DFT results

Nb3Ru4Mo (space group P4/mmm) / optB88-vdW / volume 15.8 A^3/atom
TiRh₂Pd (space group P4/mmm) / LAK / volume 14.9 A^3/atom
beryllium oxide (space group P4₂/mnm), +4.5% biaxial strain in the (110) plane / MACE-MPA-0 (machine-learned potential) / volume 7.7 A^3/atom [lab value: unstrained BeO (P42/mnm): volume = 6.97 Å³/atom (diffraction)]
RbCuSe (space group P6̄m2) / DFT-HSE06 / volume 26.6 A^3/atom